DFT results

Pd2Ge (P63/mmc) by PBEsol -> volume 14.6 Å³/atom
HfTaC2 (R-3m), -1% biaxial strain in the (0001) plane by PBE -> volume 11.7 Å³/atom
NaAgB2S4 (I422) by PET-OMat-S (machine-learned potential) -> volume 16.5 Å³/atom
CoCu2 (I4/mmm), +3.6% shear strain between [001] and [100] by MEAM (force field) -> energy difference ΔE with respect to the unstrained lattice 3.755 meV atom⁻¹, shear stress τ 2.857 GPa
Sc5In2N7 (I4/mmm), -0.75% uniaxial strain along [001] by PBE -> mean transverse normal strain 0.196 %
Ba2In2O5 (Ima2) by HSE06@PBE -> theoretical smallest direct gap 2.087 eV [observed: optical gap = 2.94 eV (at an unstated temperature, by diffuse reflectance spectroscopy, on a polycrystal)]
Y3NiO6 (Cmc21) by r2SCAN -> magnetic moment per atom 0.30 Bohr magnetons per atom
germanium carbide (GeC) (Imm2) by r²SCAN+D3(BJ) -> formation enthalpy 0.80 eV atom⁻¹
YLuO3 (P3m1), +3.6% biaxial strain in the (0001) plane, other dimensions held by revTPSS -> energy difference ΔE with respect to the unstrained lattice 38.49 meV atom⁻¹, half-trace of the in-plane stress tensor (compression negative) 12.44 GPa
BaPbZr2O6 (P4/mmm) by WC -> volume 14.5 Å³/atom
ScYO3 (R-3c), at 5 GPa by MACE-MPA-0 (machine-learned potential) -> volume 13.9 Å³/atom
Ta4Co6RhCu (Cm) by PBEsol -> lattice parameter a 8.369 Å, b-axis lattice constant 4.761 Å, c-axis lattice parameter 7.665 Å, crystallographic density Dx 13.53 g/cm^3, average nearest-neighbor distance ⟨dNN⟩ 2.467 Å, lattice parameter β (conventional cell) 90.48 °